DFT results

PBEsol run on AlVO4 [Cmcm] finished: mean electronic dielectric constant ε_∞ = 4.142, orientationally averaged refractive index in the long-wavelength limit = 2.035
PBEsol run on CsKH2Br4 [I422] finished: mean electronic dielectric constant ε_∞ = 2.901, orientationally averaged refractive index in the long-wavelength limit = 1.703, extraordinary minus ordinary refractive index = -0.175
GAM run on Ca4PoTe3 [Pm-3m] finished: mean electronic dielectric constant ε_∞ = 6.654, orientationally averaged refractive index in the long-wavelength limit = 2.579, extraordinary minus ordinary refractive index = 0.000
SG4 run on Na3GaH6 [Fm-3m] (remark: doubtful) finished: mean electronic dielectric constant ε_∞ = 3.895, orientationally averaged refractive index in the long-wavelength limit = 1.974
PBEsol run on Cs3RbPd2H4 [Amm2] (remark: doubtful) finished: mean electronic dielectric constant ε_∞ = 5.291, orientationally averaged refractive index in the long-wavelength limit = 2.300
SG4 run on Li2YO6I [R-3] finished: mean electronic dielectric constant ε_∞ = 3.599, orientationally averaged refractive index in the long-wavelength limit = 1.897, extraordinary minus ordinary refractive index = 0.034
PBEsol run on Be2Sn2PAs3 [C2] (remark: doubtful) finished: mean electronic dielectric constant ε_∞ = 12.97, orientationally averaged refractive index in the long-wavelength limit = 3.602
PBEsol run on BaTa2O6 [P-31m] finished: mean electronic dielectric constant ε_∞ = 4.048, orientationally averaged refractive index in the long-wavelength limit = 2.012, extraordinary minus ordinary refractive index = -0.275
PBEsol run on CsRbScAgF6 [R3] finished: mean electronic dielectric constant ε_∞ = 2.594, orientationally averaged refractive index in the long-wavelength limit = 1.610, extraordinary minus ordinary refractive index = 0.000
PBEsol run on Rb4ZnP2 [R-3m] (remark: doubtful) finished: mean electronic dielectric constant ε_∞ = 4.824, orientationally averaged refractive index in the long-wavelength limit = 2.196
PBEsol run on CsKNH5 [Cm] finished: mean electronic dielectric constant ε_∞ = 2.864, orientationally averaged refractive index in the long-wavelength limit = 1.692
r2SCAN run on Zr2GeSiO8 [P2/m] finished: mean electronic dielectric constant ε_∞ = 4.336, orientationally averaged refractive index in the long-wavelength limit = 2.082
EV93 run on RbLi2SbBr6 [R-3] finished: mean electronic dielectric constant ε_∞ = 3.261, orientationally averaged refractive index in the long-wavelength limit = 1.806, extraordinary minus ordinary refractive index = -0.230
PBEsol run on Cs2HfCl5I [I4mm] finished: mean electronic dielectric constant ε_∞ = 3.184, orientationally averaged refractive index in the long-wavelength limit = 1.784, extraordinary minus ordinary refractive index = 0.034
AK13 run on alpha-LiGaO2 [R-3m] finished: mean electronic dielectric constant ε_∞ = 3.287, orientationally averaged refractive index in the long-wavelength limit = 1.813, extraordinary minus ordinary refractive index = -0.158; vs experiment: LiGaO2 (Pna21): electronic permittivity 2.9 (along b, spectroscopic ellipsometry), refractive index 1.7604 (single crystal, at 660 nm, greatest principal value)
PBEsol run on BaB2GeO6 [R-3] finished: mean electronic dielectric constant ε_∞ = 3.353, orientationally averaged refractive index in the long-wavelength limit = 1.831
PBEsol run on Ti4CoIr3As4 [P-43m] (remark: doubtful) finished: mean electronic dielectric constant ε_∞ = 19.02, orientationally averaged refractive index in the long-wavelength limit = 4.361
PBEsol run on Li2PbGeCl6 [R3] finished: mean electronic dielectric constant ε_∞ = 4.118, orientationally averaged refractive index in the long-wavelength limit = 2.029, extraordinary minus ordinary refractive index = -0.012
PBEsol run on MgCdZnSe2S [C2] finished: mean electronic dielectric constant ε_∞ = 6.112, orientationally averaged refractive index in the long-wavelength limit = 2.472
PBEsol run on Be8SeO7 [P3m1] finished: mean electronic dielectric constant ε_∞ = 3.762, onset energy of strong light absorption (abs. coeff. 10/μm) = 5.766 eV, reflectivity at 589 nm = 11.27 %, n(589 nm) = 2.011, extinction coefficient k at 589 nm = 0.000, n(193 nm) = 2.541
LDA run on Li2PtBr6 [P-31m] finished: mean electronic dielectric constant ε_∞ = 4.412, orientationally averaged refractive index in the long-wavelength limit = 2.100
PBEsol run on Lu8O8H7F [R3m] finished: mean electronic dielectric constant ε_∞ = 4.874, orientationally averaged refractive index in the long-wavelength limit = 2.208, extraordinary minus ordinary refractive index = -0.067
PBEsol run on CsPbCl2Br [P4/mbm] (remark: doubtful) finished: mean electronic dielectric constant ε_∞ = 4.043, orientationally averaged refractive index in the long-wavelength limit = 2.011
PBEsol run on Zn6SiGe2O12 [P1] finished: mean electronic dielectric constant ε_∞ = 3.489, orientationally averaged refractive index in the long-wavelength limit = 1.868
PBEsol run on Ti4N4SO [Cm] finished: mean electronic dielectric constant ε_∞ = 7.015, orientationally averaged refractive index in the long-wavelength limit = 2.649
PBEsol run on Mg2CdZn3S6 [P31m] finished: mean electronic dielectric constant ε_∞ = 5.369, orientationally averaged refractive index in the long-wavelength limit = 2.317, extraordinary minus ordinary refractive index = 0.005
PBEsol run on Ca6SiGeN6 [R3] (remark: doubtful) finished: mean electronic dielectric constant ε_∞ = 6.945, orientationally averaged refractive index in the long-wavelength limit = 2.635
AK13 run on In2Ga2Se3Te [Pm] finished: mean electronic dielectric constant ε_∞ = 6.433, orientationally averaged refractive index in the long-wavelength limit = 2.536
PBEsol run on Sr2ZrPbO6 [R3] finished: mean electronic dielectric constant ε_∞ = 5.045, orientationally averaged refractive index in the long-wavelength limit = 2.246, extraordinary minus ordinary refractive index = -0.038
PBEsol run on Mg3HgTe3Se [R3m] (remark: doubtful) finished: mean electronic dielectric constant ε_∞ = 7.119, orientationally averaged refractive index in the long-wavelength limit = 2.668
PBEsol run on Fr2NaTlCl6 [Fm-3m] finished: mean electronic dielectric constant ε_∞ = 3.276, orientationally averaged refractive index in the long-wavelength limit = 1.810, extraordinary minus ordinary refractive index = 0.000
PBEsol run on Na4Ag2SbBi [Amm2] (remark: doubtful) finished: mean electronic dielectric constant ε_∞ = 15.48, orientationally averaged refractive index in the long-wavelength limit = 3.934